Computed values

When Si$_{2}$BAs (space group I$\bar{4}$2d) is calculated with DFT-r2SCAN, the energy of formation is -0.1 eV/atom. When NaCaVO$_{4}$ (sodium calcium vanadium oxide) (space group Cmcm) is calculated with DFT-r2SCAN, the static permittivity is 13. In experiments on NaCaVO4 (Cmcm), the static permittivity is 9.9 (polycrystal, 94.6% dense, Hakki-Coleman resonator). When Na$_{6}$ZrO$_{5}$ (sodium zirconium oxide) (space group I4mm) is calculated with DFT-r2SCAN, the static permittivity is 8. We ran DFT-r2SCAN on lithium hexafluoroarsenate (LiAsF$_{6}$) (space group R$\bar{3}$) and found that its volume is 12 Å³/atom. When Sc3CuO (space group R-3c) is calculated with r²SCAN+rVV10, the volume is 16 Å³/atom. We ran DFT-r2SCAN on the Co-Be-Al compound CoBeAl (space group P4/nmm) and found that its density is 4.97 g/cm³, its energy above competing phases is 185 meV/atom, its cohesive energy is 4.28 eV/atom and its states at Fermi level is 0.32 per eV per atom. We ran DFT-r2SCAN on BeOHF (space group Pmn2$_{1}$) and found that its energy above competing phases is 60 meV/atom. We ran an optimally tuned hybrid (PBE-based) on double perovskite BiNaCs$_{2}$F$_{6}$ and found that its tuned share of exact exchange at short range is 41.9 % and its spread of the Wannier function that it's tuned on is 5.08 Å². We ran a calculation of masses (PBEsol's bands fitted to HSE06's, with spin-orbit coupling) on LiBeSb (lithium beryllium antimonide) (space group R3m) and found that its assured density-of-states mass of the electrons in HSE06 is 2.20 mₑ. We ran r²SCAN+rVV10 on cesium auride (CsAu) (space group P$\bar{6}$2m) and found that its energy of formation is -0.2 eV/atom. When LaCuAl$_{4}$Ge$_{2}$ (lanthanum copper aluminum germanide) (space group P4/mmm) is calculated with DFT-PBEsol, the density is 5.12 g/cm³ and the states at Fermi level is 0.31 per eV per atom. We ran r²SCAN+rVV10 on L-antimony(III) oxyfluoride (space group Pnma) and found that its net moment is 0.0 μB/atom. We ran DFT-r2SCAN on the In-Pb compound In$_{2}$Pb (space group P6/mmm) and found that its energy of formation is 0.0 eV/atom. When Al$_{2}$LiSe$_{3}$Br (space group Cm) is calculated with DFT-PBEsol, the calculated band gap is 2.5 eV. When CsMgF3 (space group Pm-3m) is calculated with DFT-HSE06, the net moment is 0.0 μB/atom. We ran DFT-r2SCAN on HfNb$_{2}$H$_{4}$ (hafnium niobium hydride) (space group I4$_{1}$/a) and found that its net moment is 0.0 μB/atom. When calcium peroxide (CaO$_{2}$) (space group Cmce) is calculated with DFT-r2SCAN, the volume is 13 Å³/atom. When NaScO$_{2}$ (sodium scandium oxide) (space group Fddd) is calculated with DFT-r2SCAN, the density is 3.65 g/cm³, the energy above competing phases is 27 meV/atom and the cohesive energy is 5.78 eV/atom. When mercuric bromide (HgBr$_{2}$) (space group P$\bar{3}$m1) is calculated with DFT-HSE06, the calculated band gap is 2.6 eV. In the lab, HgBr2 (Cmc21) shows a band gap of 3.5 eV (end member of Hg(BrxI1-x)2). We ran r²SCAN+rVV10 on Na$_{2}$CdTiS$_{4}$ (sodium cadmium titanium sulfide) (space group I$\bar{4}$) and found that its energy of formation is -1.3 eV/atom. When germanium difluoride (GeF$_{2}$) (space group Pnma) is calculated with r²SCAN+D4, the energy of formation is -2.2 eV/atom. Experimentally, GeF2 (P212121) has a formation enthalpy of -157.35 kcal/mol (298 K). When RaAuSi (radium gold silicide) (space group P$\bar{6}$m2) is calculated with DFT-r2SCAN, the net moment is 0.0 μB/atom. We ran DFT-r2SCAN on Ti$_{2}$GeN (space group P6$_{3}$/mmc) and found that its phonon-limited resistivity at 300 K is 20 μΩ cm. When RbBrF$_{2}$ (space group C2/m) is calculated with DFT-HSE06, the calculated band gap is 5.0 eV. When rock-salt tin antimonide (space group Fm$\bar{3}$m) is calculated with r²SCAN+rVV10, the width of the clear window above the lowest plasmon is 0.00 eV, the width of the hyperbolic range of photon energy is 0.00 eV, the chroma C* is 1, the lightness L* is 93, the redness a* is 0.00 and the yellowness b* is -1. We ran DFT-r2SCAN on NaSnN (sodium tin nitride) (space group P6$_{3}$mc) (remark: without LO-TO splitting) and found that its top optical phonon is 539 cm-1. When PbSnW$_{2}$O$_{8}$ (lead tin tungsten oxide) (space group C2) is calculated with r²SCAN+rVV10, the volume is 15 Å³/atom. We ran DFT-r2SCAN on TiPN$_{3}$ (space group Cc) (temperature: 300) and found that its lattice thermal conductivity in its best direction at 300 K by the Boltzmann equation in r2SCAN is 52.67 W/(m K), its mean lattice thermal conductivity with one isotope of each element at 300 K by the Boltzmann equation in r2SCAN is 39.88 W/(m K), its share of the heat-carrying phonons' scattering that is by four-phonon collisions at 300 K by the Boltzmann equation in r2SCAN is 3 % and its free path beyond which half of the heat is carried at 300 K by the Boltzmann equation in r2SCAN is 197.4 nm. We ran r²SCAN, averaged at 300 K on GaCuSi$_{2}$As$_{4}$ (space group I$\bar{4}$) and found that its mean hole mass is 0.33 mₑ. When the Ca-Pt-Zn compound CaPt$_{2}$Zn$_{3}$ (space group P6/mmm) is calculated with DFT-r2SCAN, the net moment is 0.0 μB/atom. When CsScO$_{2}$ (cesium scandium oxide) (space group P6$_{3}$/mmc) (carriers: electrons) is calculated with full matrix elements in PBEsol, on HSE06's bands, the electron mobility from full matrix elements is 72 cm²/(V s). We ran isotropic Eliashberg theory in r²SCAN on TiSi2-type titanium digermanide and found that its superconducting temperature by isotropic Eliashberg theory in r2SCAN is 0.0 K.